formula; symmetry; system; method; remark; result; measured
Sc5SiS5; C2/m; -; HSE06; -; average DOS within approximately ±0.4 eV of the Fermi level 0.181 states/eV per atom; -
chalcopyrite ZnGeAs2; I-42d; Pt substituting for Ge, 1 in 8; HSE06; -; theoretical HOMO-LUMO gap 0.000 eV; -
gallium niobate; C2/m; -; SevenNet-0+D3(BJ) (machine-learned potential); -; V/N 13 Å^3/atom; GaNbO4 (C2): volume = 12.59 Å³/atom (diffraction)
silver aluminate; I-42d; neutral native Ag interstitial, 32-atom cell, from the pure elements; TM; doubtful: it includes the strain energy of another functional's geometry; energy of formation 3.1 eV; -
RhY2Mg; P4/mmm; Ca replacing Mg, 1 in 8; HSE06; -; substitution energy E_sub 0.9 eV; -
2H-tantalum diselenide; -; Sb replacing Se, 2.78% Sb; MS0; doubtful: the cells may differ in a second way, such as a distortion that only some of them made, so their differences needn't come from the stated change; average DOS within approximately ±0.4 eV of the Fermi level 0.581 states/eV per atom; -
SnPb3S4; R-3m; neutral Sn antisite on the Pb site (site 1 of 2), 32-atom cell, from the pure elements; HSE06; doubtful: it includes the strain energy of another functional's geometry; energy of formation 0.3 eV; -
NiPtMo6; P4/mmm; -; r2SCAN; -; "unit cell dimension a 3.916 Å; cell length c 7.741 Å"; -
CuNi3Pt12; P4/mmm; Ag replacing Pt (site 3 of 5), 8.33% Ag; HSE06; doubtful: the cell isn't fully relaxed; "average DOS within approximately ±0.4 eV of the Fermi level 0.543 states/eV per atom; spin polarization near E_F -9.43 %; total magnetic moment per cell 6.851 Bohr magnetons; largest local spin magnetic moment μ_spin 1.446 Bohr magnetons"; -
CuNiRu2; P4/mmm; (110) surface plane, 5.4 Å film; r2SCAN; -; average DOS within approximately ±0.2 eV of the Fermi level 1.496 states/eV per atom; -
In2Cu3; P-3m1; neutral Cu-site vacancy (11-fold site), 45-atom cell; r2SCAN+D3(BJ)-ATM+SOC; -; average DOS within approximately ±0.4 eV of the Fermi level 0.221 states/eV per atom; -
TiB; Pnma; Pb substituting for Ti, 25% Pb; HISS; -; average DOS within approximately ±0.4 eV of the Fermi level 0.201 states/eV per atom; -
B-tantalum pentoxide; C2/c; (001) surface plane, 10.7 Å film; HSE06; -; ionization potential 9.5 eV; -
Au2Pd2V; I4/mmm; neutral Pd-site vacancy, 25-atom cell, from the pure elements; r2SCAN; -; energy of formation 1.9 eV; -
Sc3Se; Cmcm; -; LAK; -; average DOS within approximately ±0.4 eV of the Fermi level 0.849 states/eV per atom; -
IrZr2; I4/mcm; (101) surface plane, 4.3 Å film; r2SCAN; -; "mean NN distance 2.593 Å; film thickness t from the outermost nuclear positions 2.670 Å; closest atom–atom distance 2.527 Å"; -
Pd4WV; P4/mmm; -; HSE06; -; average DOS within approximately ±0.2 eV of the Fermi level 0.669 states/eV per atom; -
W6Ta; I4/mmm; (100) surface plane, 6.3 Å film; HSE06; -; theoretical energy gap 0.0 eV; -
Co3Cu4; R3m; (11-20) surface, 5.0 Å film; r2SCAN; -; work function Φ 4.4 eV; -
CuAg2Mg4; R-3m; Sn replacing Mg (11-fold site), 1 in 16; r2SCAN+rVV10; -; substitution energy E_sub -0.2 eV; -
Al5AuRu4; P4/mmm; -; r2SCAN+rVV10; doubtful: it includes the strain energy of another functional's geometry; ΔH_f -0.7 eV per atom; -
InScSe2; R3m; (11-20) surface plane, 3.8 Å film; PBEsol; -; ionization potential 5.4 eV; -
Zn3S2Te; P63mc; (10-10) surface plane, 10.3 Å film; r2SCAN; -; theoretical energy gap 0.8 eV; -
Pt6ScMg8; R-3; (10-11) surface plane, 12.3 Å film; rVV10; -; average DOS within approximately ±0.2 eV of the Fermi level 0.409 states/eV per atom; -
SrB2S4; P2/m; -; r2SCAN; -; "theoretical largest energy gap near the Fermi level 2.725 eV; theoretical HOMO-LUMO gap 2.725 eV"; -
AlGa2Hf2; Fdd2; -; r2SCAN; -; ΔH_f -0.6 eV per atom; -
Sr2SbBr; I41/amd; -; LDA; -; "elastic stiffness coefficient c13 10.44 GPa; elastic stiffness coefficient c33 56.89 GPa; elastic stiffness coefficient c44 12.37 GPa; Poisson's ratio (Voigt–Reuss–Hill average) 0.253; longitudinal sound speed in the polycrystalline material 3.560 km s⁻¹; transverse sound velocity v_t of the polycrystalline aggregate 2.047 km s⁻¹"; -
GaAlMg2Te2Se3; C2/m; -; BEEF-vdW; -; E_mix (ref. Mg2Ga2Te2Se3 and Mg2Al2Te2Se3, both P-3m1) -0.873 meV atom⁻¹; -
Ba4C4BrCl; C2; -; HSE06; doubtful: the average over energy may be far from the value at the Fermi level itself, and can even change the other way; average DOS within approximately ±0.4 eV of the Fermi level 0.323 states/eV per atom; -
Ti7Sn4; R-3m; (10-11) surface, 4.8 Å film; r2SCAN+D3(BJ)-ATM; -; surface energy γ 1.8 J m-2; -
CaBe2Ge2-type Ir2TbSi2; -; (100) surface plane, 6.1 Å film; optPBE-vdW; -; total magnetic moment per atom 1.1 μB per atom; -
Rb2KCu3As2; R-3m; -; PET-OMAD-S (machine-learned potential); -; bulk modulus K 23 GPa; -